r²SCAN+rVV10 run on Hf2Si3 (I-4m2), (114) surface finished: E_vac − EF = 4.39 eV
r²SCAN+rVV10 run on Cd2GaAsS2 (Pmn21), (162) surface finished: γ_surf = 0.66 J/m2
Boltzmann equation in r²SCAN, with Be's mass set to 72 run on BeTe (F-43m), temperature: 300, mass of: Be, mass: 72.0 finished: average lattice thermal conductivity at 300 K (BTE, r2SCAN) with the atomic mass of one element changed = 33.09 W/mK, lattice thermal conductivity along the most conductive direction at 300 K (BTE, r2SCAN, atomic mass of one element changed) = 33.09 W/mK, minimum over directions of the lattice thermal conductivity κl at 300 K from r2SCAN Boltzmann transport with mass substitution on one element = 33.09 W/mK, κ_lat anisotropy ratio (max/min) at 300 K from the r2SCAN phonon BTE with mass substitution on a single element = 1.00, direction-averaged κL at 300 K without isotope scattering (r2SCAN phonon BTE, modified atomic mass for one element) = 35.06 W/mK, average phonon linewidth-to-frequency ratio at 300 K from the r2SCAN Boltzmann transport equation with the mass of one element modified = 0.37 %
AMSET without the carriers' screening of phonons (r²SCAN's bands fitted to HSE06's, with spin-orbit coupling) run on InLiSb4 (F222), temperature: 600, bands: hse06, carriers: electrons, doping: 19 finished: Fröhlich scattering rate for electrons in the pristine material at 600 K = 23.1 per ps, thermoelectric power from AMSET for 10¹⁹ electrons/cm³ at 600 K = -330 μV/K
r²SCAN run on (001) tetragonal Ruddlesden–Popper Ni3La4O10 surface finished: γ_surf = 1.09 J/m2
r²SCAN+rVV10 run on BiPb3Te2 (P-3m1) finished: magnetization M = 0.00 μB per atom
r²SCAN run on Au2Pd7Y3 (I4/mmm) finished: heat of formation = -0.87 eV atom⁻¹
r²SCAN+rVV10 run on In2Te5(I) (Cc) finished: cell volume per atom = 35.1 Å3/atom; vs expt.: In2Te5 (C2/c): volume = 35.19 Å³/atom (diffraction)
r²SCAN run on Cs2BaPbV2O8 (P21), (100) surface finished: ionization potential = 5.21 eV
r²SCAN run on (113) Be7SiN6 surface (P42/nnm) finished: γ_surf = 0.83 J/m2
HSE06 run on Mg5Ga6O14 (C2/m) finished: calculated smallest direct gap = 4.79 eV, calculated electronic band gap Eg with SOC included = 4.73 eV
r²SCAN run on PmCu2BS4 (Ama2), (110) surface (remark: perhaps lowered by a distortion) finished: γ_surf = 0.62 J/m2
DD-r²SCANH with spin-orbit coupling run on TiHf5Ba2Ra4O18 (C2/m) finished: offset of the lowest direct gap above the band gap computed with DD-r²SCANH = 0.00 eV
Boltzmann equation in PET-MAD, on a structure that the potential relaxed and DFT didn't run on GaCdBaCsTe4 (C2/c), temperature: 300 finished: orientationally averaged κph at T = 300 K from the BTE with MLIP force constants = 0.30 W/mK, highest principal lattice thermal conductivity at 300 K from the Peierls–Boltzmann equation with a machine-learned force field = 0.34 W/mK, lattice thermal conductivity along the least conductive direction at 300 K (BTE, machine-learned potential) = 0.27 W/mK, MLIP-based Boltzmann-transport lattice thermal conductivity anisotropy (highest/lowest direction) at 300 K = 1.25, average isotopically pure lattice thermal conductivity at 300 K (BTE, machine-learning potential) = 0.30 W/mK, MLIP-BTE average phonon linewidth normalized by frequency at 300 K = 4.95 %
r²SCAN run on Ag (Im-3m) finished: cell volume per atom = 17.4 Å3/atom; vs expt.: Ag (Fm-3m): volume = 17.06 Å³/atom (diffraction)
r²SCANh run on Ta4TiZrO8N4 (P-1) finished: high-frequency relative permittivity = 6.72, min ω_opt(Γ) = 96 cm⁻¹, ω_max(Γ) with LO–TO splitting = 855 cm⁻¹
r²SCAN run on NbTiB4 (P6/mmm) finished: calculated bandgap = 0.00 eV
r²SCAN run on LiMg3SnB4H (P3m1) finished: formation energy ΔEcp relative to the most competing phases = 108 meV atom⁻¹
HSE06 run on Sn2Ga4Be2SiO14 (P21) finished: calculated bandgap = 4.65 eV
PBEsol run on Pd3S (Cmcm) finished: cell volume per atom = 15.2 Å3/atom
r²SCAN+rVV10 run on YTlTe2 (R-3m) finished: bulk modulus K = 36 GPa
r²SCAN run on LiMg3Ti2B12 (P6mm) finished: magnetization M = 0.00 μB per atom
r²SCAN run on Na2Si2O5 (P21) (remark: without LO-TO splitting) finished: highest optical phonon frequency at Γ = 1096 cm⁻¹
r²SCAN+rVV10, without spin-orbit coupling, over all directions run on Hf3NiSe6 (P63cm) finished: average electron effective mass = 0.77 m0